When CdPbSe₂ (space group P3m1, #156) (at 2 GPa) is calculated with DFT-PBE, the electron effective mass m* is 0.35 m_0.

We ran DFT (LDA) on ordered In₀.₅Ga₀.₂₅Al₀.₂₅N (space group P3m1, #156) ((0001) biaxial strain, ε = +1%) and found that its theoretical VBM–CBM gap is 0.54 eV.

We ran PW91 on rock-salt AgBr (space group Fm-3m) (+0.5% biaxial strain in the (111) plane) (remark: without LO-TO splitting) and found that its highest Γ-point phonon frequency is 71 cm^-1. As measured, unstrained AgBr (Fm-3m) has a highest zone-centre phonon of 85 cm⁻¹ (25 K, far-infrared reflection).

We ran DFT-PBEsol on ordered Sn₀.₅Ge₀.₅ (space group F222, #22) ((100) biaxial strain, ε = -3.6%) and found that its lattice parameter a is 3.154 Å, its unit-cell parameter b is 7.343 Å, its c is 22.68 Å, its density ρ is 7.259 g cm⁻³, its mean nearest-neighbor separation is 2.694 Å and its distance from tin to the closest atom in its first coordination shell is 2.750 Å.

When Hg2CuTi-type CoSiTi₂ is calculated with MACE-MPA-0 (machine-learned potential), the average volume per atom is 13.5 Å³ per atom.

When CdZnS2 (space group P-4m2) (on the lattice of CdZnSe2) is calculated with PET-MAD-S 1.6 (machine-learned potential), the bulk modulus K is 34 GPa.

When KBiHf2O6 (space group Pmm2) is calculated with DFT-r2SCAN, the average volume per atom is 14.0 Å³ per atom.

When AgAl₃Co (space group R3m, #160) is calculated with DFT-PBE (remark: doubtful), the mean nearest-neighbor separation is 2.650 Å and the c is 32.91 Å.

We ran DFT-PBEsol on Na2LiAlH6 (space group Fm-3m) (+2% uniaxial strain along [110]) (remark: without LO-TO splitting) and found that its highest Γ-point phonon frequency is 1634 cm^-1.

We ran DFT-PBEsol on BiKNb₂O₆ (space group Pmm2, #25) and found that its average DOS within approximately ±0.2 eV of the Fermi level is 0.360 states/eV per atom.

When CK₆Te (space group P6̄m2, #187) is calculated with DFT-PBEsol, the average volume per atom is 37.9 Å³ per atom.

When SrMgI4 (space group R-3m) is calculated with DFT-PBE, the theoretical VBM–CBM gap is 1.75 eV.

When SnSi3Ge4 (space group Cm) is calculated with DFT-r2SCAN, the lattice parameter a is 14.93 Å, the unit-cell parameter b is 3.998 Å, the c is 6.939 Å, the density ρ is 4.459 g cm⁻³, the mean nearest-neighbor separation is 2.426 Å and the lattice angle β of the conventional cell is 117.5 °.

We ran DFT-r2SCAN on ReO3-type tungstia (remark: without LO-TO splitting) and found that its highest Γ-point phonon frequency is 566 cm^-1.

When BaF₆W (space group Fm3̄m, #225) is calculated with DFT-PBE, the formation energy per atom is -2.87 eV atom⁻¹.

When ordered Ga₀.₆₂₅Al₀.₃₇₅N (space group Cm, #8) (uniaxially strained by +2% along [001]) is calculated with PET-OMat-S (machine-learned potential), the E_strain is 3.713 meV/atom and the axial stress under uniaxial loading (tensile positive) is 5.249 GPa.

We ran DFT-PBEsol on SnSi3O8 (space group C2/m) and found that its lowest optical-branch frequency at the BZ center (negative for an imaginary mode) is 172.7 cm^-1, its average high-frequency dielectric constant is 3.792 and its directionally averaged long-wavelength refractive index is 1.947.

We ran DFT-PBE on a 2D sheet of O₂PbSn and found that its E_vac − E_CBM is 2.17 eV.

We ran DFT-PBE on O₆SiSn₂Zr (space group Amm2, #38) and found that its average volume per atom is 13.8 Å³ per atom.

When Al₃CuNiRu₃ (space group Amm2, #38) (biaxially strained by +1% in the (001) plane, cell otherwise fixed) is calculated with DFT-PBE, the mean nearest-neighbor separation is 2.564 Å, the distance from ruthenium to the closest atom in its first coordination shell is 2.575 Å and the longest Ru bond length in the first coordination shell is 3.048 Å.

We ran PBE0 on SSeSn (space group Cm, #8) (42% unlike-species pairs, Cm ordering) (remark: doubtful: it includes the strain energy of another functional's geometry) and found that its energy measured from that of the Cm ordering with an unlike-pair fraction of 50% is 0.249 meV/atom.

We ran DFT-HSE06 on rock-salt PbTe (space group Fm-3m) and found that its theoretical VBM–CBM gap is 1.26 eV. When it is measured, the band gap is 0.32 eV (direct).

We ran SevenNet-0 (machine-learned potential) on titanium orthosilicate (TiSiO₄) (space group P2, #3) and found that its formation energy per atom is -2.94 eV atom⁻¹.

We ran DFT-PBEsol on PbSe₂Zn (space group P6₃mc, #186) and found that its theoretical smallest valence-to-conduction band gap at the same k-point is 1.324 eV.